First-principles data

DFT-r2SCAN predicts that LiAgPb2S3 in Cm, #8 has a V/N of 24.0 A^3/atom.

MACE-MPA-0 (machine-learned potential) gives Cd4STe3 in R3m, #160 a V/N of 34.1 A^3/atom.

PET-OMat-S (machine-learned potential) predicts that NdIrSb in I4_1md, #109 (at 3 gigapascals) has a V/N of 24.0 A^3/atom.

DFT-PBEsol gives Au6In2Sn in C2/m, #12 a V/N of 19.1 A^3/atom.

MS0 gives Cs2HgF6 in Fm-3m, #225 a V/N of 21.4 A^3/atom.

DFT-HSE06 gives Al2SSe2 in I4_1md, #109 (at 4 gigapascals) a V/N of 24.4 A^3/atom.

PET-OMat-S (machine-learned potential) gives HfTiZr4Ga4 in P4/m a V/N of 19.5 A^3/atom.

r2SCAN+rVV10 gives TaNbPt2Se6Te2 in P3m1, #156 a V/N of 23.5 A^3/atom.

HSE03 predicts that KCu4S3 in P4/mmm, #123 ((001) biaxial strain, ε = -1%) has a V/N of 17.6 A^3/atom.

DFT-PBEsol gives Zr3PO in R3c, #161 (ordered, space group R3, 100% unlike pairs) a V/N of 17.0 A^3/atom.

MACE-MPA-0 (machine-learned potential) gives Cd2Zn3S3Se2 in R-3m, #166 a V/N of 19.4 A^3/atom.

CHGNet 0.3.0+D3(BJ) (machine-learned potential) predicts that Zn2Si2PSb2As in C2 (+4.5% biaxial strain in the (001) plane) (remark: doubtful: it relaxed to a cell whose proportions differ from the given one's by over 8%) has a V/N of 23.3 A^3/atom.

DFT-HSE06 gives Cd2SnSe3S in Cm, #8 (+1.2% strain applied along the [001] axis) a V/N of 29.7 A^3/atom.

BLYP+D3 predicts that kesterite-type Cu2ZnSnSe4 has a V/N of 23.5 A^3/atom. Experimentally, Cu2ZnSnSe4 (I-42m) has a volume of 22.93 Å³/atom (diffraction).

DFT-HSE06 predicts that Ta6FeBi2 in P-62m has a V/N of 18.5 A^3/atom.

DFT-HSE06 predicts that Cd2Al3GaSe8 in C2, #5 has a V/N of 26.2 A^3/atom.

DFT-r2SCAN gives ZnTiGa2 in P4/mmm, #123 a V/N of 14.8 A^3/atom.

DFT-r2SCAN predicts that Cu3Sn in I4/mmm, #139 has a V/N of 14.0 A^3/atom. In the lab, Cu3Sn (Cmcm) shows a volume of 14.29 Å³/atom (293 K, diffraction).

SCAN gives Fr2KScCl6 in Fm-3m, #225 a V/N of 32.5 A^3/atom.

DFT-r2SCAN gives Mg6Pd8SbAs in P2/m, #10 a V/N of 16.0 A^3/atom.

M06-SX gives rock-salt YSe a V/N of 23.8 A^3/atom. Experimentally, it has a volume of 23.76 Å³/atom (diffraction).

PET-MAD-S 1.6 (machine-learned potential) predicts that Pb2SSe in P3m1, #156 has a V/N of 34.5 A^3/atom.

DFT-PBEsol predicts that Au6BBi2 in Fm-3m, #225 has a V/N of 18.7 A^3/atom.

PET-OMat-S (machine-learned potential) predicts that tetragonal TaRu (+1.5% strain applied along the [001] axis) has a V/N of 16.1 A^3/atom. When unstrained TaRu (P4/mmm) is measured, the volume is 15.37 Å³/atom (diffraction).